First-principles data

ullmannite-type IrSbS | hybrid DFT (HSE06) | crystallographic density Dx 10.46 g/cm³ | avg. NN distance rNN 2.463 Å | a 6.035 Å | mean interatomic distance between sulfur and its 4 nearest neighbouring atoms 2.460 Å; vs experiment: density 10.5 g/cm³ (tolovkite, calculated from X-ray cell), a = 6.027 Å (X-ray diffraction)
ordered Sr0.75Ca0.25Ag2Al2 (I4mm, tetragonal) | DFT (r2SCAN) | crystallographic density Dx 5.296 g/cm³ | avg. NN distance rNN 2.779 Å | mean interatomic distance between strontium and its 16 nearest neighbouring atoms 3.480 Å | mean interatomic distance between calcium and its 16 nearest neighbouring atoms 3.437 Å
A15 Nb3Pt | DFT (r2SCAN) | crystallographic density Dx 11.40 g/cm³ | avg. NN distance rNN 2.660 Å | a 5.168 Å | mean interatomic distance between niobium and its 14 nearest neighbouring atoms 3.003 Å; vs experiment: density 11.5 g/cm³, a = 5.155 Å (A15)
La2Y2SnGeO (Cmcm, orthorhombic) | DFT (r2SCAN) | crystallographic density Dx 6.117 g/cm³ | avg. NN distance rNN 2.739 Å | a 6.546 Å | unit-cell parameter b 16.78 Å | length of lattice vector c 6.554 Å | mean interatomic distance between tin and its 9 nearest neighbouring atoms 3.285 Å
BeHg4Se3TeS (C2, monoclinic) | DFT (r2SCAN) | crystallographic density Dx 7.392 g/cm³ | avg. NN distance rNN 2.520 Å | a 5.902 Å | unit-cell parameter b 31.00 Å | length of lattice vector c 5.932 Å | conventional unit-cell parameter β 90.16 deg
BaSrCa2Zr2Ti2O12 (R3m) | DFT (r2SCAN) | crystallographic density Dx 4.880 g/cm³ | avg. NN distance rNN 2.094 Å | a 5.684 Å | length of lattice vector c 28.29 Å | mean interatomic distance between strontium and its 12 nearest neighbouring atoms 2.851 Å | mean interatomic distance between calcium and its 12 nearest neighbouring atoms 2.854 Å
ordered ZnS0.25Te0.5Se0.25 (Pm, monoclinic) | DFT-PBEsol | crystallographic density Dx 5.368 g/cm³ | avg. NN distance rNN 2.451 Å | a 7.090 Å | unit-cell parameter b 4.101 Å | length of lattice vector c 13.57 Å | conventional unit-cell parameter β 100.1 deg
Ba2Ca2Au4BiSb3 (Cm, monoclinic) | DFT (r2SCAN) | crystallographic density Dx 8.308 g/cm³ | avg. NN distance rNN 2.966 Å | a 19.38 Å | unit-cell parameter b 4.751 Å | length of lattice vector c 8.235 Å | conventional unit-cell parameter β 115.1 deg